| formula | symmetry | case | experimental value | method | remark | result |
|---|---|---|---|---|---|---|
| NbVO5 | #8 | (0 1 0) facet, 5.6-Å-thick slab | - | LDA | doubtful: it includes the strain energy of another functional's geometry | surface energy per unit area 0.75 J/m2 |
| CoNi2Si6 | P-3m1 | (10-10) surface, 6.6 Å film | - | PBE | - | electronic DOS in a window of about ±0.2 eV centered on the Fermi energy 0.530 states/eV per atom |
| HfO2 | #137 | (1 0 0) facet, 7.1-Å-thick slab | - | revPBE | - | surface energy per unit area 0.73 J/m2 |
| MnCoF4 | - | (100) surface slab, approximately 10 Å in thickness, {110}-oriented in the parent tetragonal frame, chlorine in place of the outermost fluorine | - | PBE+U | - | maximum site-projected spin moment 4.590 μ_B |
| HfTa2Si6 | #21 | neutral tantalum vacancy (V_Ta), supercell of 36 atoms | - | PBEsol | - | electronic DOS in a window of about ±0.4 eV centered on the Fermi energy 0.287 states/eV per atom |
| La2ScAlO6 | #87 | - | - | PBEsol | - | cell volume per atom 11.9 Å³ per atom |
| α-Si3N4 | - | carbon-for-nitrogen substitution (C_N) (site 4 of 4), 1 out of 16 | - | MS2 | - | total spin moment per cell 1 μ_B; maximum site-projected spin moment 0.368 μ_B |
| Mn2V2O7 | #12 | phosphorus-for-oxygen substitution (P_O) (4-fold site), 1 out of 21 | - | LDA | - | calculated E_gap (HOMO-LUMO) 0.127 eV |
| Ni | #225 | (1 1 0) facet, 11.2-Å-thick slab | work function = 5.04 eV (fcc, single crystal, (110) face, photoemission) | PBE | - | vacuum work function 4.50 eV |
| MgZn3O4 | #156 | - | Mg0.25Zn0.75O (alloy, wurtzite, P63mc): band gap = 3.8 eV (film, 300 K, optical absorption) | HSE06@PBE | - | calculated largest gap near E_F 3.029 eV; calculated E_gap (HOMO-LUMO) 3.029 eV |
| Bi2In2As3Br3 | - | neutral bromine vacancy (V_Br) (site 3 of 3) in a sheet, supercell of 20 atoms | - | rVV10 | - | vertical height h between the lowest and highest atoms 8.357 Å; average nearest-neighbor outward relaxation at the defect site -1.107 Å; maximum atomic displacement in the host lattice 1.573 Å |
| Ta2O5 | #65 | chlorine-for-oxygen substitution (Cl_O) (site 3 of 3), 1 out of 20 | - | PBE | - | substitution energy 3.49 eV |
| half-Heusler NbFeSb | - | neutral iron vacancy (V_Fe), supercell of 24 atoms | undoped NbFeSb (F-43m): band gap = 0.41 eV (room-temperature FTIR reflectance) | PBE | doubtful: the moment doesn't fit the electron count, so bands are partly filled on this k-mesh | calculated largest gap near E_F 0.459 eV; calculated E_gap (HOMO-LUMO) 0.000 eV |
| LaPd2Al2 | #129 | (1 0 0) facet, 8.8-Å-thick slab | - | PBEsol | - | calculated bandgap energy 0.00 eV |
| Mg6O5S | #10 | neutral oxygen vacancy (V_O) (site 2 of 3), 24-atom cell, μ_i = μ_i(pure element) | - | PBEsol | - | ΔE_f 6.60 eV |
| Cd2SnSe3 | #164 | neutral tin interstitial (Sn_i), 24-atom cell, μ_i = μ_i(pure element) | - | LDA | doubtful: it includes the strain energy of another functional's geometry | ΔE_f 1.35 eV |